| formula | symmetry | system | theory | result | observed |
|---|---|---|---|---|---|
| Li3Nb4O8 | P2/m | NM calculation | PBE | formation energy -2.39 eV/atom | - |
| Hf2NiPt | P2_1/m | NM calculation | r²SCAN | density 14.58 g/cm³; cohesive energy 6.62 eV/atom; states at Fermi level 0.525 per eV per atom | - |
| LuRuCdH6 | F-43m | - | r²SCAN | formation energy -0.29 eV/atom | - |
| Rb2Pt3Te4 | P6_3/mmc | - | r2SCAN+rVV10 | net magnetic moment 0.00 μB/atom | - |
| CuNiF4 | P21/c | - | r²SCAN | formation energy -1.99 eV/atom | - |
| LaYMn2O6 | R3 | - | r²SCAN | volume 11.7 Å³/atom | - |
| AlBO3 | P21/c | - | HSE06 | net magnetic moment 0.00 μB/atom | - |
| NaAl3P2Se2 | P-4m2 | - | r²SCAN | electronic permittivity by r2SCAN 5.39 | - |
| Ce2TiB5 | Pmma | - | PBE | density 6.53 g/cm³; energy above competing phases 62 meV/atom; cohesive energy 6.29 eV/atom; states at Fermi level 0.55 per eV per atom | - |
| Be12C3N4 | R3 | - | r²SCAN | formation energy -0.68 eV/atom | - |
| normal spinel Mg2TiO4 | Fd-3m | - | the Bethe-Salpeter equation (on r2SCAN's bands) | binding energy of the lowest singlet exciton by the Bethe-Salpeter equation 1.927 eV; height of the first bright exciton above the lowest singlet 129 meV; separation of the lowest singlet from the first that isn't dark 129 meV; total oscillator strength of the first bright exciton 1.36 per nm³; best-polarised oscillator strength of the first bright exciton 1.4 per nm³; height of the lowest singlet exciton above the lowest triplet 255.9 meV | - |
| Ba2CaPoO6 | Fm-3m | - | r2SCANh | formation energy -2.37 eV/atom | - |
| In2O3 | Pnma | - | r²SCAN | volume 11.9 Å³/atom | In2O3 (R-3c): volume 12.61 Å³/atom (diffraction) |
| La2GdNi6 | P-3m1 | - | r²SCAN | density 9.13 g/cm³; energy above competing phases 16 meV/atom; cohesive energy 4.70 eV/atom; states at Fermi level 0.47 per eV per atom | - |
| brannerite CeTi2O6 | - | - | PBE | net magnetic moment 0.00 μB/atom | - |
| EuPdGe | P2_1/c | - | r²SCAN | formation energy -0.84 eV/atom | - |
| Li2CaCdN2 | P-4m2 | - | a learned potential, which relaxed it where DFT didn't | volume, as a learned potential alone relaxes it 14.01 Å³ per atom; formation energy, as a learned potential alone relaxes it -0.395 eV per atom; energy above rivals, as a learned potential alone relaxes it 78 meV per atom | - |
| NiMnS2 | R-3m | - | HSE06 | largest atomic moment 4.36 μB; magnetisation 0.00 T; lead of parallel spins over the best other order 0.0 meV per magnetic atom | - |
| LuOI | P4/nmm | - | r2SCAN+rVV10 | density 7.81 g/cm³; energy above competing phases -92 meV/atom; cohesive energy 5.92 eV/atom | - |
| cubic NaMgF3 | - | - | DD-r2SCANH | calculated band gap 12.74 eV | - |
| TiCl3 | C2/m | - | r2SCAN+U+rVV10 | density 2.71 g/cm³; energy above competing phases 34 meV/atom | TiCl3 (hexagonal): density 2.64 g/cm³ (298 K) |
| HfTeSe2 | P21/m | - | HSE06 | calculated band gap 0.08 eV | - |
| RbYSe2 | R-3m | - | HSE06 | calculated least direct gap 3.63 eV | - |
| ZrTi2As2 | Pnma | - | r²SCAN | formation energy -1.08 eV/atom | - |
| Zn3CoO4 | Pmn2_1 | - | r²SCAN | calculated band gap 0.00 eV | - |
| griceite (LiF) | - | - | r²SCAN | net magnetic moment 0.00 μB/atom | - |
| Fe2VO4 | R3m | - | r2SCAN+U | density 4.97 g/cm³; energy above competing phases 49 meV/atom | - |
| SiO2 | I-42d | - | HSE06 | calculated least direct gap 7.76 eV | SiO2 (P42/mnm): optical gap 8.75 eV (single crystal, 290 K, optical absorption threshold) |
| Au(BF4)F | P4/n | - | r²SCAN | volume 13.1 Å³/atom | - |
| ScMoRe | Imma | - | r²SCAN | calculated band gap 0.00 eV | - |
| Tl4MoO5 | Cc | - | r²SCAN | volume 23.5 Å³/atom | - |
| Sc2Tl | P6_3/mmc | - | PBE | net magnetic moment 0.26 μB/atom | - |